monoclinic Ge$_3$SiC$_4$ [Cm], (010)-oriented surface, film thickness 13.0 Å | DFT-r2SCAN (remark: doubtful: the gap is so narrow that the bands may be crossed or inverted) | calculated minimum direct band gap 0.093 eV
tavorite LiFeSO$_4$F, substitutional tellurium impurity at the sulfur site, on 1 of 4 sublattice sites | DFT-r2SCAN | unit-cell parameter a 5.673 Å | b lattice parameter 5.374 Å | c 7.229 Å | average distance from the impurity site to the 4 nearest atoms 1.961 Å | change in average atomic volume 6.273 %
Ag2CrBr6 [R-3], sheet, 1 layer | r2SCAN+rVV10 | calculated VBM–CBM gap 0.00 eV
monoclinic Zr$_2$CoGa [P2$_1$/m], substitutional niobium impurity at the zirconium site (16-fold site), on 1 of 16 sublattice sites | DFT-PBEsol | unit-cell parameter a 5.452 Å | b lattice parameter 3.735 Å | c 7.278 Å | average distance from the impurity site to the 2 nearest atoms 2.480 Å | change in average atomic volume -0.863 %
fergusonite GdNbO$_4$, substitutional fluorine impurity at the oxygen site (3-fold site), on 1 of 16 sublattice sites | r2SCAN50 (remark: doubtful) | calculated widest band gap in the vicinity of the Fermi level 4.478 eV; vs measured: GdNbO4 (C2/c): optical gap = 4.93 eV (from a fit that allows for excitons, at an unstated temperature, by diffuse reflectance, on a powder)
LiYPo2 [R-3m], (11-20) surface, 13.1 Å film | TASK | calculated minimum direct band gap 1.982 eV
Ag8In [I4/mmm], (001) surface, 4.1 Å film | HSEsol (remark: doubtful: the k-mesh, or the interpolation on it, may be too coarse) | work function φ 4.38 eV
hexagonal BaAu$_3$Ga$_2$ [P6/mmm] | DFT-r2SCAN | calculated VBM–CBM gap 0.00 eV
monoclinic Sn$_4$PtS$_5$Se$_5$ [Cm] | optPBE-vdW | hole effective mass m$_h$* harmonically averaged over directions 0.487 mₑ
hexagonal HfIr$_3$B$_4$ [P6$_3$/m], neutral hafnium on the iridium site, 32-site supercell, all Δμ = 0 relative to the elemental phases | DFT-PBEsol | E$_{form}$ 0.47 eV
rhombohedral Rb$_2$ScAgF$_6$ [R$\bar{3}$], substitutional manganese impurity at the scandium site, on 1 of 4 sublattice sites | DFT-HSE06 | calculated E$_{LUMO}$ − E$_{HOMO}$ 2.914 eV | M$_{tot}$ per cell 4 μB | highest spin moment of any atom 3.481 μB
monoclinic LuSeO$_3$F [P2$_1$/m], (100)-oriented surface, film thickness 8.5 Å | DFT-HSE06 | calculated minimum direct band gap 5.903 eV
orthorhombic SrLaCuTe$_3$ [Cmcm], substitutional zinc impurity at the copper site, on 1 of 6 sublattice sites | DFT-HSE06 (remark: doubtful: it includes the strain energy of another functional's geometry) | substitutional energy 0.68 eV
LiNbO2 [P63/mmc], Sb substituting for Li, 1 in 8 | MACE-MPA-0 (machine-learned potential) | substitutional energy 6.01 eV
V2P [Pnma], Nb substituting for V (13-fold site), 12.5% Nb | DFT (LDA) | DOS within ~0.4 eV of E$_F$ 0.820 states/eV per atom
monoclinic InAl$_7$PAs$_7$ [Cm], neutral phosphorus on the arsenic site (site 2 of 5), 32-atom supercell | DFT-PBEsol | calculated widest band gap in the vicinity of the Fermi level 1.239 eV | calculated E$_{LUMO}$ − E$_{HOMO}$ 1.239 eV
monoclinic Ba$_2$InTe$_4$ [P2$_1$/m], (100)-oriented surface, film thickness 7.8 Å | DFT (LDA) (remark: doubtful: it includes the strain energy of another functional's geometry) | specific surface energy 0.41 J m⁻²
triclinic BaV$_2$F$_{12}$ [P1], freestanding sheet, 2L | r2SCAN+rVV10 | energy of cleavage 0.17 J m⁻²
TaWMo2 [Immm], (100) surface, 11.1 Å film | DFT (LDA) | work function φ 4.41 eV
Zr3Ir2RhAl3 [P31m], neutral C interstitial, 27-atom cell | v2-sregTM | DOS within ~0.4 eV of E$_F$ 0.546 states/eV per atom
tetragonal V$_4$GaGe [P4/mmm], (110)-oriented surface, film thickness 8.9 Å | DFT-r2SCAN | mean NN distance 2.526 Å | separation of the film's two opposite outermost atomic planes 7.308 Å | shortest interatomic contact 2.448 Å
orthorhombic Sc$_5$PtPd$_2$ [Fmmm], neutral missing palladium atom, 32-site supercell, all Δμ = 0 relative to the elemental phases | r2SCAN+D3(BJ) | E$_{form}$ 2.04 eV
orthorhombic PtCs2Cl2Br2 [Pmm2], neutral antisite Pt on the Br sublattice, supercell of 28 atoms | r2SCAN+D3(BJ)-ATM | M$_{tot}$ per cell 1 μB | highest spin moment of any atom 0.615 μB
FeAl [Imma], (001) surface, 16.3 Å film | DFT-HSE06 (remark: doubtful: the cells may be in different spin or electronic states, so their differences needn't come from the stated change) | DOS within ~0.2 eV of E$_F$ 0.239 states/eV per atom | spin polarization ratio near the Fermi energy -23.32 % | highest spin moment of any atom 2.978 μB